Y2RuRh [P4/mmm]; r2SCAN; colour CIELAB (L*): 72; colour CIELAB (a*): -1; colour CIELAB (b*): 8; colour CIELAB (C*): 8
Ru₂BaLiO₈ [C2/m, no. 12]; HSE06; theoretical band gap: 0.0 eV
PbP₇ [P2₁/c, no. 14]; r2SCAN; mean electron mass: 0.71 m_e
B2 ZrCo [Pm-3m]; r2SCAN; shear modulus: 67.5 GPa; Young's modulus: 173 GPa; Poisson ratio: 0.28; density: 7.54 g/cm³; hydrostatic bulk modulus: 133 GPa; universal anisotropy index: 0.01; vs lab value: shear modulus = 49.2 GPa (polycrystal, 296 K, ultrasonic), Young's modulus = 132 GPa (polycrystal, 296 K, ultrasonic), Poisson's ratio = 0.338 (polycrystal, ultrasonic), density = 7.7 g/cm³, bulk modulus = 140 GPa (polycrystal, 296 K, ultrasonic)